Computed values

copper zinc titanium oxide Cu₂ZnTiO₄ (space group C2/m, monoclinic) by r2SCAN → magnetic moment per atom 0.00 Bohr magnetons per atom
Be2GeSiN4 (space group I-42m), (103) surface by r2SCAN → surface energy per unit area 2.90 J/m2
Na₅TlCo₂Hf₂V₆O₂₄ (space group C2, monoclinic) by r2SCAN → volume per atom 13.2 A^3/atom
GeS (germanium(II) sulfide) (space group Cmcm, orthorhombic) by r²SCAN+rVV10 → magnetic moment per atom 0.00 Bohr magnetons per atom
zirconium mercury carbide Zr₅HgC₄ (space group P-3m1, trigonal), (0001) face, slab: large by r2SCAN → H adsorption energy (r2SCAN) 0.06 eV, ΔE_OH* (r2SCAN) -0.07 eV, E_ads(H) − E_ads(OH) (r²SCAN) 0.13 eV
Pt3B (space group P6322), (10-10) surface by r2SCAN → E_vac − E_F 5.38 eV
Ta₃₆AuSi₁₇C₁₈ (space group P-6m2, hexagonal) by r2SCAN → ρ 12.40 g/cc
SnGe2Si (space group Pc) by HSE06 → calculated E_gap 0.90 eV
CaLuHfO₃N (space group Pnma, orthorhombic) by PBE0 → volume per atom 13.0 A^3/atom
lithium cobalt ruthenium antimonide Li₂CoRuSb₂ (space group P-4m2, tetragonal) by PBEsol → heat of formation -0.32 eV/atom
Fe₂SiO₄ (iron(II) orthosilicate) (space group R-3, rhombohedral) by r²SCAN+U → magnetic moment per atom 0.00 Bohr magnetons per atom
Zn₄GeTe₅ (space group P3m1, trigonal) by r2SCAN → electronic dielectric permittivity ε_el (r2SCAN meta-GGA) 10.29
indium hafnium oxide In₂HfO₅ (space group Pnma, orthorhombic) by r2SCAN → bulk modulus B 161 GPa
NaY2I2Cl (space group I4/mmm) by r²SCAN+rVV10 → bulk modulus B 28 GPa
EuZn₇Ni₈(CN)₃₂ (space group P-42m, tetragonal) by r2SCAN → volume per atom 18.3 A^3/atom
KSc₂OTe₂ (space group P4/mmm, tetragonal) by r2SCAN → bulk modulus B 42 GPa
KMg₃Pd(AsO₄)₃ (space group C2/c, monoclinic) by r2SCAN → calculated E_gap 1.54 eV
Sc8Ti31RuN40 (space group P4/m) by r2SCAN → heat of formation -1.92 eV/atom
ruthenium iridium germanide RuIr₂Ge₇ (space group I4/mmm, tetragonal) by r2SCAN → elastic shear modulus 78 GPa, Young's modulus E 202 GPa
Sr₅Sc₁₂TeSe₂₄ (space group P-1, triclinic) by HSEsol → volume per atom 26.5 A^3/atom
α-stannous sulfide (space group Pnma, orthorhombic) by r2SCAN → volume per atom 25.5 A^3/atom; vs experiment: volume = 24.31 Å³/atom (diffraction)
Nb6W5Pd (space group P4/mmm) by r2SCAN → volume per atom 16.8 A^3/atom
nickel gallium antimonide Ni₃GaSb (space group P-6m2, hexagonal), (11-20) face by RPBE → COOH adsorption energy using the revised PBE functional of Hammer, Hansen and Nørskov -0.39 eV, HCOO adsorption energy using the revised PBE functional of Hammer, Hansen and Nørskov -0.80 eV, RPBE adsorption energy difference (COOH minus HCOO) 0.41 eV
delafossite copper(I) ferrite (space group R-3m, rhombohedral) by r²SCANh → volume per atom 11.3 A^3/atom; vs experiment: volume = 11.41 Å³/atom (diffraction)